DFT results

crystal	space group	case	experiment	method	remark	result
diarsenic triselenide (As2Se3)	-	isolated sheet	-	HSE06@PBE	-	CBM depth below vacuum 3.46 eV
BaPd2Bi2	P4/mmm	-	-	MACE-MPA-0 (machine-learned potential)	doubtful: it relaxed to a cell whose proportions differ from the given one's by over 8%	bulk elastic modulus 34 GPa
ScAlSi2O7	C2	+0.75% biaxial strain in the (100) plane	-	DFT-HSE06	-	calculated lowest direct bandgap 6.533 eV
trigonal Se	P3221	+0.8% biaxial strain in the (0001) plane	unstrained Se (hexagonal, P3121): band gap = 1.74 eV (300 K, direct)	HSE06@PBE	-	calculated band gap 1.09 eV
monoclinic CGe3Si3Sn	Cm, no. 8	+1.2% uniaxial deformation along [001]	-	DFT-PBE	-	volume per atom 20.5 Å³ per atom
orthorhombic AlAs2CaCu	Pmmm, no. 47	-	-	PET-OMat-S (machine-learned potential)	-	volume per atom 26.1 Å³ per atom
D03 Fe3Ga	-	-	ordered moment = 2.5 μB (for Fe)	DFT-PBEsol	-	DOS within ~0.2 eV of EF 0.811 states/eV per atom; mean Fermi velocity ⟨vF⟩ 2.583 10⁵ m/s; DOS spin polarization near EF -41.54 %; largest atomic spin magnetic moment 2.365 μ_B
rhombohedral HgPbSeTe	R3m, no. 160	-	-	DFT (LDA)	-	DOS within ~0.2 eV of EF 0.289 states/eV per atom; mean Fermi velocity ⟨vF⟩ 5.909 10⁵ m/s
TiTaCo3Al3	R-3m	-	-	MACE-MPA-0 (machine-learned potential)	-	formation energy per atom -0.22 eV per atom
CoMnP	P-62m	started as P-62m	-	DFT-r2SCAN	-	DOS within ~0.2 eV of EF 0.385 states/eV per atom; DOS spin polarization near EF -46.43 %; largest atomic spin magnetic moment 3.254 μ_B
monoclinic Co3Ni2Si10	C2/m, no. 12	+1% uniaxial deformation along [001]	-	PET-OMat-S (machine-learned potential)	-	strain energy per atom 0.631 meV per atom; uniaxial stress (tension positive) 1.568 GPa
CdI2-type hafnium(IV) sulfide	-	-	-	GW (G₀W₀@LDA)	-	calculated lowest direct bandgap 2.845 eV
In3Pb	Cmmm	-	-	WC	without LO-TO splitting	ω_max(Γ) 107 cm^-1
trigonal Cu2GaO4Sc	P-3m1, no. 164	-	-	DFT (LDA)	-	formation energy per atom -2.10 eV per atom
germanium(II) selenide (GeSe)	-	isolated sheet, both in-plane lattice constants changed by +3%	-	DFT (LDA)	-	CBM depth below vacuum 3.82 eV
Fe4Co3Ni	P4/mmm	+1.5% uniaxial strain along [110]	-	DFT-PBE	-	mean ε_trans -0.638 %